| crystal | symmetry | case | theory | computed energy gap [eV] | lab value |
|---|---|---|---|---|---|
| AgCl | - | (001) film, about 11 Å thick | PBE+D3 | 1.12 | - |
| GaAl2SbAs2 | P3m1 | - | HSEsol | 0.58 | - |
| (010) orthorhombic AlBN₂ surface | Pmc2₁, #26 | t_film = 10.0 Å | LDA | 2.08 | - |
| PbHgTe2 | R3m | - | HSE06@PBE | 0.89 | - |
| In2AsP | P3m1 | (11-20) surface, 8.4 Å film | r2SCAN | 1.61 | - |
| alpha-cristobalite-like CO2 | P41212 | (100) surface, 4.1 Å film | LDA | 4.65 | - |
| monoclinic ordered W₀.₅Mo₀.₅SSe | Pm, #6 | nanosheet, 1 monolayer | HSE06@PBE | 2.13 | W0.5Mo0.5SSe (alloy, P63/mmc): optical gap = 1.74 eV (nanostructure, UV-Vis absorbance) |
| InGaSe2 | Cm | - | HSE06@PBE | 1.50 | - |